[PET-MAD-S 1.6 (machine-learned potential)] Sc₃Zn₄Si₂ (P6̄2m): lowest q = 0 optical phonon frequency ν_opt (minus sign if imaginary) = 128.1 cm^-1
[HSEsol] LaAu₂Sn₂ (I4/mmm), with the lattice vectors of LaAu₂Ge₂: lowest q = 0 optical phonon frequency ν_opt (minus sign if imaginary) = -49.11 cm^-1
[r2SCAN meta-GGA] trigonal barium disilicide, ε_biax = -1.5% in the (101̄0) plane: volume per atom = 25.0 A^3/atom; vs observed: unstrained BaSi2 (P-3m1): volume = 25.20 Å³/atom (diffraction)
[r2SCAN meta-GGA] FrRb₃I₄ (Cmmm): lowest q = 0 optical phonon frequency ν_opt (minus sign if imaginary) = 21.29 cm^-1, ⟨ε∞⟩ = 2.658, directionally averaged long-wavelength refractive index = 1.631
[r2SCAN meta-GGA] YNi₂P₂ (P3̄m1), with the lattice vectors of ScNi₂P₂: electron-phonon resistivity at 300 K = 20.6 μΩ·cm
[AM05] half-Heusler TiIrSb: hole conductivity effective mass (directional harmonic mean) = 0.567 m_e
[SevenNet-0 (machine-learned potential)] Co₅In (P6̄2m): ΔHf = 0.10 eV atom⁻¹
[LAK] Zr₂CN (R3̄m) (remark: doubtful: it includes the strain energy of another functional's geometry): ΔHf = -1.44 eV atom⁻¹